DFT results

LiSrBO3 [C2/m] by HSE06 hybrid DFT => volume 11 Å³ per atom [experiment: LiSrBO3 (P21/c): volume 11.64 Å³/atom (diffraction)]
trigonal ZrTiCl [P-3m1] by vdW-DF-cx => volume 20 Å³ per atom
monoclinic CsTiF5 [C2/m] by r2SCAN meta-GGA => volume 17 Å³ per atom
GdAg2 [I4/mmm] by r²SCAN+rVV10 => volume 21 Å³ per atom [experiment: volume 21.84 Å³/atom (diffraction)]
K3Li3P2 [R-3m] by LAK => volume 26 Å³ per atom
1T-PdTe2 by r²SCAN+rVV10 => volume 24 Å³ per atom [experiment: volume 23.90 Å³/atom (113 K, diffraction)]
orthorhombic RbLaTi2O6 [Pmm2] by r2SCAN meta-GGA => volume 12 Å³ per atom
chalcopyrite CuGaS2 by HSE06 hybrid DFT => volume 19 Å³ per atom [experiment: volume 18.75 Å³/atom (diffraction)]